{"formula": "Au4HfSc", "case": "(010)-oriented film, thickness ≈ 9 Å, indexed as {100} in the underlying tetragonal cell, Pt substituted for the outermost Au", "xc": "GAM", "calculated band gap [eV]": 0.0}
{"formula": "BeO(0001) slab", "sg": "P6_3/m", "case": "4.1 Å thick layer", "xc": "DFT (PBEsol)", "electron affinity [eV]": 1.8, "measured": "BeO (P63mc): electron affinity 1.5 eV"}
{"formula": "HfTiSi", "sg": "Pnma", "case": "(010) surface, 5.5 Å film", "xc": "optB88-vdW", "work function [eV]": 3.8}
{"formula": "CuZr4Se4S4(001) slab", "sg": "F-43m", "case": "5.2 Å thick layer", "xc": "DFT-LDA", "density of states within about 0.2 eV of the Fermi level [states/eV per atom]": 0.498}
{"formula": "CsHSe(010) slab", "sg": "P2_1/m", "case": "11.1 Å thick layer", "xc": "mBEEF", "remark": "doubtful: it includes the strain energy of another functional's geometry", "surface energy [J/m2]": 0.2}
{"formula": "A15 PbNb3", "xc": "DFT-LDA", "density of states within about 0.4 eV of the Fermi level [states/eV per atom]": 1.156}
{"formula": "AgPt3", "sg": "I4/mmm", "case": "Cd dopant on an Ag site, substitution level 1/8", "xc": "BEEF-vdW", "substitution energy [eV]": -0.8}
{"formula": "Pd3IrAs8(0001) slab", "sg": "R-3", "case": "3.5 Å thick layer", "xc": "DFT (PBEsol)", "density of states within about 0.2 eV of the Fermi level [states/eV per atom]": 0.430}
{"formula": "CaC6", "sg": "P6_3/mmc", "xc": "HSEsol", "bulk modulus [GPa]": 170, "measured": "CaC6 (rhombohedral, R-3m): bulk modulus 119 GPa (300 K, synchrotron x-ray diffraction in diamond-anvil cell)"}
{"formula": "TaKO3(11-20) slab", "sg": "R-3", "case": "5.4 Å thick layer", "xc": "r2SCAN meta-GGA", "electron affinity [eV]": 1.4}
{"formula": "chalcopyrite AlAgS2", "xc": "WC", "calculated band gap [eV]": 2.0, "measured": "band gap 3.13 eV (chalcopyrite)"}
{"formula": "Ga7InP2As6", "sg": "Cm", "xc": "OFR2", "calculated widest gap near the Fermi level [eV]": 0.487, "calculated gap between filled and empty levels [eV]": 0.487}
{"formula": "SnHfS4", "sg": "P-3m1", "case": "Al dopant on a Sn site, doped with 25% aluminum", "xc": "r2SCAN+rVV10", "remark": "doubtful: the moment doesn't fit the electron count, so bands are partly filled on this k-mesh", "net spin moment of the cell [μB]": 0.510, "largest spin moment on one atom [μB]": 0.172}
{"formula": "Al3Co2RhHf3", "sg": "P31m", "xc": "HSE06 hybrid DFT", "density of states within about 0.4 eV of the Fermi level [states/eV per atom]": 0.470}
{"formula": "HfB12(001) slab", "sg": "Fm-3m", "case": "7.3 Å thick layer", "xc": "DFT-LDA", "calculated band gap [eV]": 0.0}
{"formula": "Cs6AgAuO2", "sg": "P-6m2", "xc": "vdW-DF-cx", "remark": "doubtful", "hole mass (harmonic mean over directions) [m_e]": 7.090}
{"formula": "S4O15I2", "sg": "P1", "case": "Se dopant on an I site (site 1 of 2), doped with 16.7% selenium", "xc": "r2SCAN+D3(BJ)", "remark": "doubtful: two programs disagree under rVV10", "largest spin moment on one atom [μB]": 0.263}
{"formula": "Cu3Na2RbP2", "sg": "R-3m", "case": "neutral native P interstitial, relative to the pure elements, supercell of 32 atoms", "xc": "r2SCAN+SOC", "remark": "doubtful: it includes the strain energy of another functional's geometry", "formation energy [eV]": 1.8}
{"formula": "Ga2RhRu", "sg": "P4/mmm", "case": "neutral missing Rh atom, 32-atom supercell", "xc": "PBEsol+DMFT", "largest lasting moment of a d shell in the paramagnet [μB]": 0.086, "largest instantaneous moment of a d shell [μB]": 1.445}
{"formula": "NbBiMnO5", "sg": "P1", "case": "Pb dopant on a Bi site, substitution level 1/4", "xc": "r2SCAN meta-GGA", "calculated gap between filled and empty levels [eV]": 0.744}
{"formula": "Cd2SSe", "sg": "P-4m2", "case": "neutral missing S atom, 32-atom supercell", "xc": "HSEsol", "calculated widest gap near the Fermi level [eV]": 1.743, "calculated gap between filled and empty levels [eV]": 1.743}
{"formula": "NbTi2CN2", "sg": "I4mm", "xc": "r2SCAN+SOC", "density of states within about 0.2 eV of the Fermi level [states/eV per atom]": 0.314}
{"formula": "Rh4YSr2Sb3", "sg": "P-4m2", "case": "neutral missing Rh atom (site 3 of 3), 30-atom supercell", "xc": "DFT (PBEsol)", "density of states within about 0.4 eV of the Fermi level [states/eV per atom]": 0.649}
{"formula": "CoTaZrSi2(100) slab", "sg": "I-4m2", "case": "5.7 Å thick layer", "xc": "HSE06 hybrid DFT", "remark": "doubtful: it includes the strain energy of another functional's geometry", "surface energy [J/m2]": 2.1}